DFT results

Within PBEsol, PdHfSi (Pnma) (remark: without LO-TO splitting) is found to have a maximum zone-center phonon frequency (no LO-TO splitting) of 369 cm⁻¹. Within r²SCAN, Hf2ZrB6 (P6/mmm) (remark: without LO-TO splitting) is found to have a maximum zone-center phonon frequency (no LO-TO splitting) of 811 cm⁻¹. MoWTaTi (Cmm2) was studied in PET-OMat-S (machine-learned potential) (remark: without LO-TO splitting), where its maximum zone-center phonon frequency (no LO-TO splitting) equals 219 cm⁻¹. Within PBEsol, HfFe4Pd (F-43m) (+2.25% shear strain between [110] and [001]) (remark: without LO-TO splitting) is found to have a maximum zone-center phonon frequency (no LO-TO splitting) of 374 cm⁻¹. 3R-tungsten(IV) selenide was studied in rVV10 (remark: without LO-TO splitting), where its maximum zone-center phonon frequency (no LO-TO splitting) equals 287 cm⁻¹. Experimentally, WSe2 (P63/mmc) has a highest zone-centre phonon of 310 cm⁻¹ (resonant Raman scattering). Within PBEsol, PbV2O6 (C2/m) (remark: without LO-TO splitting) is found to have a maximum zone-center phonon frequency (no LO-TO splitting) of 965 cm⁻¹. Within PBEsol, Cs3Au3P2 (R-3m) (+0.75% uniaxial strain along [11-20]) (remark: without LO-TO splitting) is found to have a maximum zone-center phonon frequency (no LO-TO splitting) of 319 cm⁻¹. NiPt5Fe2 (I4/mmm) (-1.2% biaxial strain in the (001) plane) was studied in MACE-MPA-0 (machine-learned potential) (remark: without LO-TO splitting), where its maximum zone-center phonon frequency (no LO-TO splitting) equals 230 cm⁻¹.